Computed values

- SrVO2(PO4) (P21/c): DFT (r2SCAN) volume 13 Å³/atom; vs experimental value: volume = 12.65 Å³/atom (diffraction)
- ZnGa<sub>3</sub>ON<sub>3</sub> (P1): r²SCAN + SOC undoped Seebeck coefficient with scattering by density of states (900 K) -908 μV/K
- SrNb2V2O11 (Cm), holes: r²SCAN + SOC Seebeck coefficient at 900 K (doping 1e+18 per cm³) 822 μV/K, Seebeck coefficient at 900 K (doping 1e+19 per cm³) 624 μV/K, Seebeck coefficient at 900 K (doping 1e+20 per cm³) 426 μV/K, Seebeck coefficient at 900 K (doping 1e+21 per cm³) 235 μV/K
- Rh2S3 (R-3c), at 600 K: DFT (r2SCAN) lattice thermal conductivity 12 W/(m K), isotopically pure lattice thermal conductivity 12 W/(m K), lattice thermal conductivity in 100 nm grains 7.3 W/(m K), lattice thermal diffusivity 4.9 mm²/s, isochoric heat capacity 2.44 MJ/(m³ K), heat capacity weighted anharmonic linewidth percent of frequency 0.85
- MgMn<sub>3</sub>O<sub>7</sub> (R-3): r²SCAN+U and HSE06 electronic permittivity 5.25, ionic permittivity 6.78, refractive index 2.29, birefringence 0.792, reflectance below the gap 0.154, electronic polarisability 16.7 Å³ per formula unit
- Gd<sub>2</sub>Ti<sub>4</sub>O<sub>11</sub> (C2/c): DFT (r2SCAN) formation energy -3.5 eV/atom
- YBiCu2O2S2 (P4mm): DFT (r2SCAN) electron Frohlich coupling 0.997, electron polaron binding 37 meV, electron polaron mass 0.35 m_e, mean longitudinal polar phonon 36 meV
- MnGa<sub>2</sub>Te<sub>3</sub>S (P1): r²SCAN+rVV10 and PBEsol+U (remark: signs depend on the cell's orientation) piezoelectric strain coefficient (d21) 2.0 pC/N, piezoelectric strain coefficient (d22) -1.9 pC/N, piezoelectric strain coefficient (d23) 0.5 pC/N, piezoelectric strain coefficient (d24) -0.2 pC/N, piezoelectric strain coefficient (d25) 0.9 pC/N, piezoelectric strain coefficient (d26) -0.4 pC/N